{"compound": "half-Heusler HfNiSn", "expt.": "shear modulus = 65.9 GPa (half-Heusler, isotropic polycrystal, printed as c44, RUS), Young's modulus = 161.1 GPa (half-Heusler, polycrystal, RUS), Poisson's ratio = 0.223 (half-Heusler, polycrystal, hot-pressed)", "method": "r2SCAN", "orientation-averaged shear modulus G [GPa]": 86.5, "Young's modulus of a randomly oriented polycrystal [GPa]": 215, "isotropic Poisson ratio ν": 0.242, "elastic constant C11 [GPa]": 265, "elastic constant C12 [GPa]": 75.1, "elastic constant C13 [GPa]": 75.1}
{"compound": "K2FeGe3Se8", "space_group": "P21, No. 4", "method": "r2SCAN+rVV10", "cohesion energy [eV atom⁻¹]": 3.54}
{"compound": "palmierite-type Ba3V2O8", "method": "r2SCAN", "formation energy from the elements [eV atom⁻¹]": -3.16}
{"compound": "B20 FeGe", "expt.": "volume = 12.89 Å³/atom (diffraction)", "method": "optB86b-vdW", "average volume per atom [Å³/atom]": 12.4}
{"compound": "vacancy-ordered double perovskite Cs2SnBr6", "space_group": "Fm-3m, No. 225", "method": "r2SCAN, corrected for spin-orbit coupling", "formation energy from the elements [eV atom⁻¹]": -1.45}
{"compound": "ZrCl3", "space_group": "P63/mcm, No. 193", "expt.": "ZrCl3 (phase not stated): formation enthalpy = -719.6 kJ/mol, or -1.865 eV/atom", "method": "LDA", "formation energy from the elements [eV atom⁻¹]": -1.98}
{"compound": "YCl3", "space_group": "C2/m", "expt.": "formation enthalpy = -1000 kJ/mol (298 K, evaluated from experimental literature data)", "method": "BEEF-vdW, with its ensemble's spread", "formation energy from the elements [eV atom⁻¹]": -2.48}
{"compound": "Y-124 (Ba2YCu4O8)", "method": "r2SCAN+rVV10", "cohesion energy [eV atom⁻¹]": 5.16}
{"compound": "Ruddlesden-Popper Sr2TiO4", "expt.": "highest zone-centre phonon = 578 cm⁻¹ (powder, Raman)", "method": "revPBE+D3", "remark": "without LO-TO splitting", "highest optical phonon frequency at Γ [cm^-1]": 551}
{"compound": "Rh2Si", "space_group": "Pnma, No. 62", "method": "r2SCAN-L", "average volume per atom [Å³/atom]": 13.4}
{"compound": "L12 Zr3Al", "expt.": "volume = 21.18 Å³/atom (diffraction)", "method": "vdW-DF-cx", "average volume per atom [Å³/atom]": 20.4}
{"compound": "cubic CsPbCl3", "space_group": "Pm-3m, No. 221", "system": "after r2SCAN+rVV10 structural relaxation", "method": "QSGW", "theoretical direct band gap [eV]": 4.58}
{"compound": "CoTa2O6", "space_group": "P42/mnm, No. 136", "expt.": "volume = 11.43 Å³/atom (diffraction)", "method": "BLYP", "average volume per atom [Å³/atom]": 12.0}
{"compound": "argyrodite-type Ag7AsS6", "expt.": "volume = 20.52 Å³/atom (diffraction)", "method": "MS2", "average volume per atom [Å³/atom]": 20.3}
{"compound": "minium (Pb3O4)", "expt.": "band gap = 2.14 eV (red lead)", "method": "r2SCAN0", "theoretical E_gap [eV]": 3.16}
{"compound": "cadmium thiogallate (CdGa2S4)", "method": "BLYP", "formation energy from the elements [eV atom⁻¹]": -0.72}
{"compound": "PrB6", "space_group": "Pm-3m, No. 221", "expt.": "a = 4.121 Å (CaB6 type)", "method": "r2SCAN+D4", "lattice parameter a [Å]": 4.130}
{"compound": "cubic perovskite SrGeO3", "method": "HSE06", "elastic constant C33 [GPa]": 333, "elastic constant C44 [GPa]": 162, "elastic constant C66 [GPa]": 162}
{"compound": "CeMoO4Cl", "space_group": "Pc, No. 7", "method": "r2SCAN+rVV10", "spin magnetic moment of Ce [Bohr magnetons]": 0.92, "spin magnetic moment of Mo [Bohr magnetons]": 0.01}
{"compound": "alpha-BeH2", "expt.": "BeH2 (phase not stated): formation enthalpy = -19 kJ/mol (298 K)", "method": "revPBE", "formation energy from the elements [eV atom⁻¹]": -0.01}
{"compound": "B20 CoSi", "expt.": "a = 4.447 Å (FeSi type (B20), X-ray diffraction)", "method": "r2SCAN+D3", "lattice parameter a [Å]": 4.361}
{"compound": "rocksalt CaSe", "space_group": "Fm-3m, No. 225", "expt.": "highest zone-centre phonon = 168 cm⁻¹ (single crystal, infrared reflection)", "method": "r2SCAN+D3", "remark": "without LO-TO splitting", "highest optical phonon frequency at Γ [cm^-1]": 187}
{"compound": "Cu2MnAl Heusler alloy", "expt.": "saturation moment per atom = 1 μB (L2_1 (Heusler), approximate, per Mn atom, fully ordered, extrapolated to 0 K)", "method": "AM05", "net spin moment [Bohr magnetons per atom]": 0.86}
{"compound": "Mn3Ta2O8", "space_group": "I41/a, No. 88", "expt.": "volume = 11.81 Å³/atom (100 K, diffraction)", "method": "optB88-vdW", "average volume per atom [Å³/atom]": 12.0}